Calculated properties

crystal & symmetry & experiment & method & K [GPa] \\
\hline
ZnTiSb2O6 & P1 & - & r2SCAN & 51.7 \\
C$_{7}$H$_{12}$Li$_{2}$O$_{11}$S & P$\bar{1}$, triclinic & - & r²SCAN+rVV10 & 25.9 \\
BaTiS3 & Cc & BaTiS3 (P63/mmc): bulk modulus 55.4 GPa (powder, synchrotron XRD in a diamond anvil cell) & r2SCAN & 37.2 \\
La$_{2}$Zn$_{2}$O$_{5}$ & Pnma, orthorhombic & - & r2SCAN & 122 \\